Within DSH, C22H12N2O2S in P-1 (at 1 GPa) is found to have a calculated minimum direct band gap of 2.065 eV. Within HSE06+D3(BJ), Ga4 S1 Se3 in P6₃mc, no. 186 (+2.4% uniaxial strain along [1-100], other dimensions held) is found to have a calculated minimum direct band gap of 1.742 eV. Within PBEsol, B2 Ca1 S4 in I4/m, no. 87 is found to have a calculated minimum direct band gap of 2.592 eV. C6H9N3S2 in P21 (-1.2% biaxial strain in the (001) plane) was studied in HSE06+D3(BJ), where its calculated minimum direct band gap equals 2.850 eV and its hole effective mass (harmonic mean over directions) equals 2.857 mₑ. Within HSE06, epsilon-Bi₂O₃ (+2% uniaxial strain along [100], other dimensions held) is found to have a calculated minimum direct band gap of 3.241 eV and a median energy of optical excitations of 7.052 eV. As measured, unstrained Bi2O3 (β, tetragonal, P-421c) has a band gap of 2.58 eV. Within r²SCANh, NOCl in Pnma (at 1 GPa) is found to have a calculated minimum direct band gap of 2.804 eV. Br1 Ca2 H3 in P3̄m1, no. 164 (+0.8% uniaxial strain along [0001]) was studied in DSH, where its calculated minimum direct band gap equals 3.495 eV. C2 N2 Te3 in Pnma, no. 62 (at 1 GPa) was studied in HSE06, where its calculated minimum direct band gap equals 2.229 eV. MgCdHg₂Se₄ (magnesium cadmium mercury selenide) in P1̄, no. 2 (-1.2% biaxial strain in the (010) plane) was studied in HSE06, where its calculated minimum direct band gap equals 2.107 eV. Within HSE06+D3, S1 Sb3 Sc1 Se4 Te1 in Pm, no. 6 (at 3 GPa) is found to have a calculated minimum direct band gap of 0.815 eV. Within PBE0, GaAl4N2P3 in I-4m2 is found to have a calculated minimum direct band gap of 1.266 eV. Al5 As1 Ga3 P7 in R3m, no. 160 (+1.5% biaxial strain in the (0001) plane, other dimensions held) was studied in HSE06, where its calculated minimum direct band gap equals 2.436 eV, its ΔE vs. the undeformed cell equals 5.489 meV/atom and its mean in-plane normal stress in the tension-positive convention equals 3.039 GPa. Within HSE06, Ge1 Lu4 O14 Si3 in R3̄m, no. 166 is found to have a calculated minimum direct band gap of 6.885 eV. BaBe2ZnB2O6F2 in P-3 (at 8 GPa) was studied in PBE0, where its calculated minimum direct band gap equals 8.736 eV. Within LDA, Ga4 In2 Se1 Te5 in Cm, no. 8 is found to have a calculated minimum direct band gap of 0.713 eV. Within GW (G0W0 from r²SCAN), As2 K1 Mg4 P1 in P4/mmm, no. 123 (at 4 GPa) is found to have a calculated minimum direct band gap of 1.857 eV. Within HSE12s, In₂Ga₃Al₃As₈ (indium gallium aluminum arsenide) in P3m1, no. 156 (P3m1 order with 30% unlike pairs) is found to have a calculated minimum direct band gap of 1.015 eV. intermetallic Sr₂CaBi₂ in Cmc2₁, no. 36 was studied in B3LYP, where its calculated minimum direct band gap equals 1.269 eV. Ga4C2SSe in I-4 (on the lattice of Al4C2SSe) was studied in HSE06, where its calculated minimum direct band gap equals 2.183 eV and its hole effective mass (harmonic mean over directions) equals 0.327 mₑ. Within QSGW, SiCl4 in I-43m (at 2 GPa) is found to have a calculated minimum direct band gap of 10.24 eV. Within HSE06, BaTl2Se2O8 in R-3m is found to have a calculated minimum direct band gap of 5.683 eV. C₂₆H₁₂Se₈ in P1̄, no. 2 was studied in vdW-DF-cx, where its calculated minimum direct band gap equals 1.630 eV. Within LDA, SiIBr2 in C2/m is found to have a calculated minimum direct band gap of 3.478 eV. Within HSEsol, HfPt2S2Se4 in P3m1 is found to have a calculated minimum direct band gap of 1.442 eV. Sr₂MgH₆ (strontium magnesium hydride) in P3̄m1, no. 164 (+2% uniaxial strain along [11-20]) was studied in vdW-DF-cx, where its calculated minimum direct band gap equals 3.055 eV. Within r²SCAN, K3 Se1 Ta1 Te3 in R3m, no. 160 (-0.5% uniaxial strain along [0001]) is found to have a calculated minimum direct band gap of 1.615 eV. Within HSE06, Y₄Ta₂O₁₁ (yttrium tantalum oxide) in P1̄, no. 2 is found to have a calculated minimum direct band gap of 5.490 eV. LiCdInSe₃ (lithium cadmium indium selenide) in Cm, no. 8 (+1% biaxial strain in the (010) plane) was studied in HSEsol, where its calculated minimum direct band gap equals 1.845 eV and its hole effective mass (harmonic mean over directions) equals 0.443 mₑ. Within MN12-SX, C₄H₅N₃O₂ in P1, no. 1 (at 2 GPa) is found to have a calculated minimum direct band gap of 3.235 eV and a hole effective mass (harmonic mean over directions) of 1.582 mₑ. Cl3 Ge1 Rb1 in R3̄, no. 148 was studied in HSE06, where its calculated minimum direct band gap equals 5.208 eV. When Cl3 Ge1 Rb1 (P21/m) is measured, the optical gap is 3.9 eV (powder, UV-visible absorption edge). Within HSE06, Al2 As7 B3 Ga2 in R3m, no. 160 (-1.5% biaxial strain in the (0001) plane) is found to have a calculated minimum direct band gap of 1.042 eV, a ΔE vs. the undeformed cell of 5.666 meV/atom and a mean in-plane normal stress in the tension-positive convention of -3.248 GPa. Within PBEsol+D3, Ge2 H6 O2 S1 in Cmcm, no. 63 is found to have a calculated minimum direct band gap of 3.127 eV.